formula; symmetry; system; theory; remark; result; lab value
CrHfN2; P-3m1, #164; lattice fixed to that of HfMoN2; PBEsol; -; "density of states within about 0.2 eV of the Fermi level 0.557 states/eV per atom; mean Fermi velocity 2.550 10⁵ m/s; spin polarisation near the Fermi level 8.72 %; largest spin moment on one atom 2.086 μB"; -
SnCuO2; -; sheet, +1.6% uniaxial strain along a shortest lattice vector; MS2; doubtful; work function 4.84 eV; -
HfTiO4; I-4m2; -; GLLB-SC; -; calculated smallest direct gap 4.659 eV; -
HfNb6N7; R-3m; -; PBEsol; -; density of states within about 0.4 eV of the Fermi level 0.442 states/eV per atom; -
MoReSe4; P-6m2; -; r²SCAN+rVV10; -; density of states within about 0.2 eV of the Fermi level 0.599 states/eV per atom; -
Nb2O8RuTi; P2/m, #10; -; TPSS; -; "density of states within about 0.4 eV of the Fermi level 0.334 states/eV per atom; spin polarisation near the Fermi level -21.52 %; largest spin moment on one atom 0.486 μB"; -
La2ScYO6; P21/c; -; PBEsol; -; mean distance from the Y site to its 6 nearest neighbours 2.235 Å; -
B2NP; P-6m2; at 2 GPa; r²SCAN+D3(BJ); -; calculated band gap 0.55 eV; -
cubic BaPbO3; Pm-3m; -; SevenNet-l3i5 (machine-learned potential); -; volume 16.5 Å³ per atom; BaPbO3 (C2/m): volume 15.47 Å³/atom (diffraction)
InGaSe3; P63/mmc; -; PBE; -; formation energy -0.38 eV per atom; -
AlGa2In3N6; P3m1, #156; sheared by +4.5% between the [11-20] and [1-100] axes; PBEsol; doubtful: the differences between the cells may be largely numerical noise or rounding; hole mass (harmonic mean over directions) 0.207 m_e; -
CN2Ta6; P-31m, #162; ordered P-31m structure with 33% unlike-atom pairs; AM05; doubtful: it includes the strain energy of another functional's geometry; energy relative to the P312 order 6.989 meV/atom; -